## CoNiSiS4 (space group Cm)
MACE-MPA-0 (machine-learned potential) results
E<sub>f</sub>: -0.41 eV atom⁻¹

## hexagonal HfTaN<sub>2</sub> (space group P-6m2, No. 187)
optB88-vdW results
density of electronic states g(E) within roughly 0.2 eV on either side of the Fermi level: 0.326 states/eV per atom
average electron speed at the Fermi level: 4.832 10⁵ m/s

## monoclinic ZrSnS<sub>4</sub> (space group P2/m, No. 10)
PET-OMAD-S+D3(BJ) (machine-learned potential) results
G<sub>H</sub>: 25.75 GPa
Hill-averaged Young's modulus: 64.34 GPa
Poisson's ratio from the Hill-averaged bulk and shear moduli: 0.249

## cubic ZrOSe (space group F-43m, No. 216)
MACE-MPA-0 (machine-learned potential) results
mean atomic volume: 18.4 A^3/atom

## CdSnS2 (space group R3m)
PBE+D3(BJ) results
mean atomic volume: 26.9 A^3/atom

## monoclinic ordered Zr<sub>0.5</sub>Ti<sub>0.5</sub>Si (space group P2<sub>1</sub>/m, No. 11), -4.5% biaxial strain in the (100) plane
GGA-PBEsol results
density of electronic states g(E) within roughly 0.2 eV on either side of the Fermi level: 0.325 states/eV per atom
E<sub>strain</sub>: 75.41 meV atom⁻¹
mean biaxial stress (tension positive): -17.55 GPa

## tetragonal TiTaRuCo (space group P4mm, No. 99)
GGA-PBE results
density of electronic states g(E) within roughly 0.2 eV on either side of the Fermi level: 0.689 states/eV per atom
average electron speed at the Fermi level: 3.000 10⁵ m/s
spin polarization near the Fermi level: 29.47 %
maximum atom-resolved spin moment: 1.299 Bohr magnetons
Drude plasma energy ħω_p averaged over directions: 4.146 eV
intraband plasma energy for polarisation parallel to the basal plane: 4.253 eV

## TiSi3O8 (space group P3m1), +4.5% biaxial strain in the (10-10) plane
GLLB-SC results
calculated VBM–CBM gap: 6.08 eV

## HfZr3Si8 (space group Amm2)
optB88-vdW results
mean atomic volume: 17.1 A^3/atom

## VMoN2 (space group P-3m1), P-3m1 order with 12% unlike pairs
GGA-PBEsol results
ρ: 7.949 g/cc
mean NN distance: 2.091 angstrom
cell length a: 2.781 angstrom
c-axis length: 21.82 angstrom

## hexagonal Sc<sub>2</sub>Fe<sub>2</sub>N<sub>3</sub>Cl<sub>3</sub> (space group P-6m2, No. 187)
HSEsol results
remark: not the ground state
maximum atom-resolved spin moment: 3.811 Bohr magnetons

## monoclinic Ge<sub>2</sub>Si (space group C2/m, No. 12), +1% biaxial strain in the (001) plane
GGA-PBEsol results
lowest q = 0 optical phonon frequency ν<sub>opt</sub> (minus sign if imaginary): 83.53 cm⁻¹

## tetragonal Mn<sub>6</sub>SnGeC<sub>2</sub> (space group P4/mmm, No. 123), +3% uniaxial strain along [001]
GGA-PBE results
average Poisson strain: -0.466 %

## Sn3SiO8 (space group Pmmm), on the lattice of Sn3GeO8
GGA-PBEsol results
electron effective mass m*: 0.18 m_e

## cubic SrCaTi<sub>2</sub>O<sub>6</sub> (space group Fm-3m, No. 225)
revPBE results
calculated E<sub>g</sub> (direct): 1.914 eV

## β-BiI, +2% uniaxial strain along [100]
PBE+D3(BJ) results
mean atomic volume: 39.9 A^3/atom
observed: unstrained BiI (C2/m): volume 39.78 Å³/atom (diffraction)

## tetragonal SmMn<sub>2</sub>Ni<sub>4</sub>Ge<sub>4</sub> (space group I-42m, No. 121)
GGA-PBE results
cell length a: 6.570 angstrom
c-axis length: 8.149 angstrom

## trigonal ordered In<sub>0.5</sub>Al<sub>0.5</sub>P (space group P3m1, No. 156)
GGA-PBEsol results
harmonic average of the effective mass of holes over crystal directions: 0.310 m_e
G<sub>H</sub>: 36.97 GPa
Hill-averaged Young's modulus: 95.39 GPa
elastic stiffness coefficient c<sub>11</sub>: 128.5 GPa
elastic stiffness coefficient c<sub>12</sub>: 53.97 GPa

## trigonal ordered Sn<sub>0.25</sub>Ge<sub>0.75</sub> (space group P3m1, No. 156), +3% shear strain between [1-100] and [0001]
r²SCAN results
density of electronic states g(E) within roughly 0.2 eV on either side of the Fermi level: 0.051 states/eV per atom

## orthorhombic ordered Sn<sub>0.5</sub>Ge<sub>0.5</sub>O<sub>2</sub> (space group Cmmm, No. 65), +1.5% uniaxial strain along [001]
rigid-ion Morse (force field) results
remark: without LO-TO splitting
highest phonon wavenumber at q = 0 (without LO–TO splitting): 914 cm⁻¹

## Cs2AuCuO4 (space group Amm2)
SevenNet-0 (machine-learned potential) results
G<sub>H</sub>: 10.25 GPa
Hill-averaged Young's modulus: 27.42 GPa
Poisson's ratio from the Hill-averaged bulk and shear moduli: 0.338
longitudinal sound speed in the polycrystalline material: 2.880 km s⁻¹
polycrystalline transverse sound velocity: 1.426 km s⁻¹
elastic Debye temperature θ<sub>D</sub>: 164.5 K

## Ge3Si (space group P-4m2), -3% biaxial strain in the (100) plane, other dimensions held
r²SCAN results
lowest q = 0 optical phonon frequency ν<sub>opt</sub> (minus sign if imaginary): 85.52 cm⁻¹

## rhombohedral InGa<sub>3</sub>AlP<sub>5</sub> (space group R3m, No. 160), +2.25% biaxial strain in the (0001) plane
GGA-PBEsol results
electron effective mass m*: 0.16 m_e

## hexagonal YH<sub>3</sub>O<sub>3</sub>
GGA-PBE results
harmonic average of the effective mass of holes over crystal directions: 1.062 m_e

## Zr3GeO8 (space group I-42m), +2.4% biaxial strain in the (001) plane, other dimensions held
HSE06@PBE results
calculated E<sub>g</sub> (direct): 5.945 eV

## ZrNCl, nanosheet, -2.4% biaxial strain in its plane
LDA (VWN) results
calculated E<sub>g</sub> (direct): 2.010 eV

## hexagonal KSnPBr<sub>2</sub> (space group P-6m2, No. 187)
GGA-PBEsol results
remark: doubtful
density of electronic states g(E) within roughly 0.2 eV on either side of the Fermi level: 0.561 states/eV per atom

## hexagonal ordered Ta<sub>0.8</sub>Nb<sub>0.2</sub>N (space group P-6m2, No. 187)
LDA results
density of electronic states g(E) within roughly 0.2 eV on either side of the Fermi level: 0.043 states/eV per atom

## RbBr2I (space group P4/mmm)
LDA results
remark: doubtful
harmonic average of the effective mass of holes over crystal directions: 0.144 m_e

## monoclinic MnRhB<sub>2</sub>P<sub>2</sub> (space group Pm, No. 6)
PET-OMat-S (machine-learned potential) results
E<sub>f</sub>: -0.13 eV atom⁻¹

## LaBiV2O7 (space group Imma)
r²SCAN results
calculated E<sub>g</sub> sampled on the k-grid (possibly larger than the full-zone gap, set to 0 when less than 0.1 eV): 0.00 eV

## trigonal Te (space group P3<sub>1</sub>21, No. 152), +0.5% biaxial strain in the (10-10) plane
PBE+D3(BJ) results
mean atomic volume: 32.2 A^3/atom
observed: unstrained Te (P3121): volume 33.99 Å³/atom (diffraction)